Simulation summary

[r2SCAN meta-GGA] Sr2FeTaO6 in P4/mmm, no. 123, uniaxial strain ε = +0.8% along [100]: electronic density of states near the Fermi level (within about 0.2 eV) = 0.140 states/eV per atom, spin polarization near EF = -66.77 %, maximum local spin moment = 4.008 μB, ΔE vs. the undeformed cell = 0.735 meV atom⁻¹, uniaxial stress (+ tensile, − compressive) = 2.446 GPa
[GGA-PBEsol] spinel iron chromite, (001) plane strained biaxially by +2% (remark: doubtful): electronic density of states near the Fermi level (within about 0.4 eV) = 0.453 states/eV per atom, spin polarization near EF = 88.62 %
[PBE+D3(BJ)] In2Ga2SSe3 in P3m1, no. 156, (0001) plane strained biaxially by -2%: ΔE vs. the undeformed cell = 6.251 meV atom⁻¹, mean in-plane stress (negative in compression) = -2.002 GPa
[GGA-PBEsol] cubic barium metaplumbate: G_Hill = 66.36 GPa, VRH Young's modulus = 166.6 GPa, elastic stiffness c11 = 227.1 GPa, elastic stiffness c12 = 56.60 GPa, elastic stiffness c44 = 56.08 GPa, Poisson's ratio (Voigt–Reuss–Hill average) = 0.255
[SevenNet-l3i5 (machine-learned potential)] Lu4Ti3O12 in R-3: elastic stiffness c44 = 101.3 GPa
[GGA-PBE] CdMgSn2O6 in R3, no. 146, (11-20) plane strained biaxially by +1.2%: length of lattice vector c = 14.82 Å, calculated density = 6.127 g/cm3, nearest-neighbor distance averaged over all atoms = 2.094 Å, shortest O nearest-neighbour distance = 2.065 Å, distance from O to its farthest first-shell neighbor = 2.283 Å, lattice strain Δd/d0 of the (11-20) planes = -0.896 %
[GGA-PBEsol] TiTaRu2 in P4/mmm, no. 123, P = 4 GPa: volume per atom = 14.5 Å3/atom
[PBE+U] LiSrEuPb3 in Fmmm: lattice constant a = 7.998 Å, unit cell dimension b = 10.49 Å, length of lattice vector c = 18.08 Å
[GGA-PBE] wurtzite mercury telluride (remark: doubtful): volume per atom = 37.1 Å3/atom [observed: HgTe (F-43m): volume 34.01 Å³/atom (diffraction)]
[SevenNet-l3i5 (machine-learned potential)] NbZn2 in Fd-3m, no. 227: lowest Γ-point phonon frequency excluding acoustic modes (imaginary reported as negative) = 98.26 cm^-1
[r2SCAN meta-GGA] Nb2Ti6Si7Ge in Pmmm, +2.25% shear strain between [100] and [010]: nearest-neighbor distance averaged over all atoms = 2.596 Å, shortest Ti nearest-neighbour distance = 2.551 Å, distance from Ti to its farthest first-shell neighbor = 2.941 Å
[revTPSS] HfZrVN3 in P3m1, no. 156, (0001) plane strained biaxially by -1.6% (remark: doubtful): electronic density of states near the Fermi level (within about 0.2 eV) = 0.480 states/eV per atom
[rev-vdW-DF2] WMoS3Se in P3m1, no. 156, (0001) plane strained biaxially by +2%: hole effective mass (harmonic mean over directions) = 0.627 m_e
[GFN1-xTB (tight binding)] WZrS4 in P-6m2, no. 187 (remark: doubtful: it relaxed to a cell whose proportions differ from the given one's by over 8%): bulk modulus B = 58 GPa
[MACE-MPA-0 (machine-learned potential)] Cu3SbSe4 in I-42m, +4.5% shear strain between [110] and [001]: ΔE vs. the undeformed cell = 2.694 meV atom⁻¹, σ_shear = 0.810 GPa
[GGA-PBEsol] LuScTa2O8 in P2: electron effective mass m* = 1.70 m_e